{"compound": "Co3Ge2", "space_group": "Pmma", "method": "r²SCAN+DMFT at 600 K with a fixed double counting", "relative resistivity variation (assumed scattering rate 1/τ → 0.1/τ) [%]": 51}
{"compound": "ZrTe4", "space_group": "P4/mcc, no. 124", "method": "Boltzmann equation in the hybrid HSE06", "remark": "without scattering by electrons; metallic, and in good metals electrons carry most of the heat; the lattice part leaves out scattering by electrons, so may be too high", "electronic part of the thermal conductivity (WF law, r2SCAN, 300 K) [W/(m·K)]": 8.10, "κL anisotropy (max/min) at room temperature from the HSE06 phonon BTE": 1.67, "phonon thermal conductivity κph in the direction where it is lowest, from the Boltzmann equation with HSE06 at room temperature [W/(m·K)]": 3.71, "orientationally averaged κph at room temperature from the BTE with HSE06 force constants [W/(m·K)]": 4.54}
{"compound": "Zr3MnOs2", "space_group": "P4/mmm, no. 123", "method": "r²SCAN", "remark": "the magnetic order is undecided", "magnetization M [Bohr magnetons per atom]": 0.36}
{"compound": "Cu2GeTe3", "space_group": "Imm2, no. 44", "method": "r²SCAN", "remark": "only rough, in a semimetal", "principal plasma energy ratio ħω_p,mid/ħω_p,max": 0.76}
{"compound": "zinc-blende GaP", "space_group": "F-43m", "method": "r²SCAN+rVV10", "volume [Å^3/atom]": 20.1, "experiment": "volume 20.24 Å³/atom (diffraction)"}
{"compound": "ScZr2Sb", "space_group": "Cmcm, no. 63", "method": "r²SCAN", "ΔEf [eV per atom]": -0.63}
{"compound": "TlCu2Te2", "space_group": "I4/mmm", "system": "(105) surface", "method": "r²SCAN+rVV10", "workfunction [eV]": 4.51}
{"compound": "HgSn2Bi2", "space_group": "I4/mmm, no. 139", "system": "(001) face", "method": "r²SCAN+rVV10", "workfunction [eV]": 3.90}
{"compound": "NiTi2O5", "space_group": "Cmcm, no. 63", "method": "r²SCAN+U", "magnetization M [Bohr magnetons per atom]": 0.00}
{"compound": "Bi3Se4Br", "space_group": "C2/m, no. 12", "method": "AMSET without the carriers' screening of phonons (r²SCAN's bands fitted to HSE06's, with spin-orbit coupling)", "μh (AMSET, 600 K) [cm²/(V s)]": 4, "peak thermoelectric power factor (PF) for holes calculated with AMSET at 600 K [μW/(cm K²)]": 3.0, "AMSET thermopower at 600 K for 10¹⁹ cm⁻³ hole doping [μV K⁻¹]": 410, "peak p-type ZT at 600 K with an assumed lattice thermal conductivity": 0.17, "hole mobility μh at 600 K along the second-highest-mobility axis (AMSET) [cm²/(V s)]": 2, "hole POP scattering rate at 600 K (undoped crystal) [per ps]": 353.1}
{"compound": "La4MgMo2O12", "space_group": "R-3, no. 148", "method": "r²SCAN+U", "crystallographic density Dx [g cm⁻³]": 6.68, "decomposition energy (negative if stable) [meV/atom]": 25}
{"compound": "Ti3TlN", "space_group": "Pm-3m", "system": "wavelength: 633, thickness: 10", "method": "PBEsol, from the optical spectrum", "ħω_p (Drude) [eV]": 1.28}
{"compound": "KCuZrS3", "space_group": "Cmcm, no. 63", "method": "r²SCAN+rVV10", "crystallographic density Dx [g cm⁻³]": 3.80, "decomposition energy (negative if stable) [meV/atom]": -72, "atomization energy per atom [eV per atom]": 4.88}
{"compound": "Na3InO3", "space_group": "P21/c, no. 14", "system": "temperature: 900, bands: hse06, carriers: electrons, doping: 19", "method": "phonons at Γ and the response to a field (r²SCAN)", "AMSET input static dielectric constant ε0": 8.1, "effective polar-optical-phonon (POP) energy [meV]": 48}
{"compound": "SiSe2", "space_group": "P-3m1, no. 164", "system": "(0001) face", "method": "r²SCAN+rVV10", "surface energy [J/m^2]": 0.15}
{"compound": "Sr2Au6Ge3", "space_group": "R-3c, no. 167", "method": "r²SCAN", "theoretical band gap [eV]": 0.00}